BOF [I4mm] was studied in r2SCAN0, where its magnetic moment per atom equals 0.00 μ_B/atom.
the strontium beryllium chromium nitride Sr2BeCrN4 [Cmc21] was studied in PBEsol, where its magnetic moment per atom equals 0.00 μ_B/atom.
the sodium manganese gallium oxide NaMnGa2O5 [C2/m] was studied in r2SCANh, where its E_g (r2SCANh) equals 3.47 eV and its E_g,dir − E_g (r2SCANh) equals 0.06 eV.
Within r2SCAN, CuLi2AsO4 [Pc] is found to have a formation energy from the elements of -1.62 eV atom⁻¹.
the cesium silver indium telluride Cs2Ag3InTe4 [P42/mcm] was studied in r2SCAN+rVV10, where its mass per unit volume equals 6.15 g/cc and its cohesive energy E_c equals 3.02 eV atom⁻¹.
Within PBE, the cerium samarium aluminum oxide CeSmAl2O6 [Pmc21] (remark: 4f moments left out) is found to have a magnetic moment per atom of 0.10 μ_B/atom.
the calcium lutetium copper telluride CaLuCuTe3 [R3m] was studied in r2SCAN, where its mass per unit volume equals 6.31 g/cc, its energy relative to the most stable decomposition products equals 35 meV atom⁻¹ and its cohesive energy E_c equals 4.12 eV atom⁻¹.
Within diffusion Monte Carlo on cohesion (with LDA's fixed nodes, against r2SCAN), cubic BaZrO3 [Pm-3m] is found to have a change in cohesive energy on going from DFT to diffusion QMC of 0.00 eV atom⁻¹.
Within r2SCAN+U, the potassium manganese bromide K2MnBr5 [P4/mmm] is found to have a magnetic moment per atom of 0.50 μ_B/atom.
Within r2SCAN+rVV10, CrVO4-type TlPO4 is found to have a bulk modulus B of 77 GPa.
Within r2SCAN, the Ba-Mg-Rh compound BaMg2Rh2 [I4/mmm] is found to have a mass per unit volume of 5.92 g/cc, a cohesive energy E_c of 3.56 eV atom⁻¹ and an electronic density of states at the Fermi level N(E_F) of 0.31 per eV per atom.
Within r2SCAN, TlAuI2 [I41/amd] is found to have a magnetic moment per atom of 0.00 μ_B/atom.
the potassium mercury tin selenide K2HgSnSe4 [I-42m] was studied in r2SCAN+rVV10, where its bulk modulus B equals 26 GPa.
the sodium bismuth beryllium nitride NaBiBe4N4 [I422] was studied in r2SCAN, where its magnetic moment per atom equals 0.00 μ_B/atom.
Within HSE06, the potassium magnesium scandium sulfide K2MgSc2S5 [R3m] is found to have a computed E_g of 2.23 eV.
NaLiGeS3 [Cm] was studied in r2SCAN+rVV10, where its formation energy from the elements equals -0.96 eV atom⁻¹.
BaAl2O(BO3)2 [R32] was studied in HSE06, where its computed E_g equals 6.39 eV. In the lab, it shows an optical gap of 6.19 eV.
the magnesium vanadium oxide MgVO2 [I41/amd] (start: r²SCAN) was studied in DFT (r2SCAN), where its r²SCAN bandgap before the G₀W₀ correction equals 1.62 eV.
Mn3RhPd2As3 [Amm2] was studied in r2SCAN, where its G equals 31.8 GPa and its modulus of elasticity equals 87.6 GPa.
AgO2 [P42/mnm] was studied in PBE, where its mass per unit volume equals 6.43 g/cc, its energy relative to the most stable decomposition products equals 390 meV atom⁻¹, its cohesive energy E_c equals 2.60 eV atom⁻¹ and its electronic density of states at the Fermi level N(E_F) equals 0.57 per eV per atom.
the Cr-Pt-Zn compound CrPt3Zn2 [P4/mmm] was studied in PBE, where its formation energy from the elements equals -0.47 eV atom⁻¹.
the lanthanum palladium antimonide LaPdSb [P63/mmc] (nonmagnetic calculation) was studied in r2SCAN, where its cell volume per atom equals 25.6 Å³/atom.
Within r2SCAN+rVV10, the cesium thallium iron selenide CsTlFe2Se4 [Cm] is found to have a magnetic moment per atom of 0.00 μ_B/atom.
Within r2SCAN, the strontium rhenium oxide SrReO3 [Pnma] is found to have a mass per unit volume of 8.58 g/cc and a cohesive energy E_c of 5.88 eV atom⁻¹.
KF3 [I41/amd] was studied in r2SCAN, where its magnetic moment per atom equals 0.00 μ_B/atom.
Within r2SCAN+rVV10, MoTi2Li2OF14 [I41/a] is found to have a formation energy from the elements of -3.28 eV atom⁻¹.
Within HSE06, the lanthanum arsenide LaAs2 [P21/c] is found to have a computed lowest direct bandgap of 1.23 eV.
Within r2SCAN, the Sc-Ag-Sn compound ScAgSn2 [P4/mmm] is found to have a formation energy from the elements of -0.32 eV atom⁻¹.
MgFeVO4 [Imma] was studied in r2SCAN+U, where its magnetic moment per atom equals 0.43 μ_B/atom.
Within r2SCAN+U+rVV10, TlMnO4H3 [P-1] is found to have a mass per unit volume of 5.42 g/cc and an energy relative to the most stable decomposition products of 10 meV atom⁻¹.
Pb2Cl3F [Fmm2] was studied in HSE06, where its cell volume per atom equals 27.8 Å³/atom.
Cs2PoCl6 [Fm-3m] was studied in r2SCAN, where its reflectivity at 58.4 nm (TDDFT) equals 12.5 %, its reflectivity at 30.4 nm (TDDFT) equals 0.29 %, its TDDFT absorption depth at 58.4 nm equals 10.2 nm and its TDDFT absorption depth at 30.4 nm equals 138.7 nm.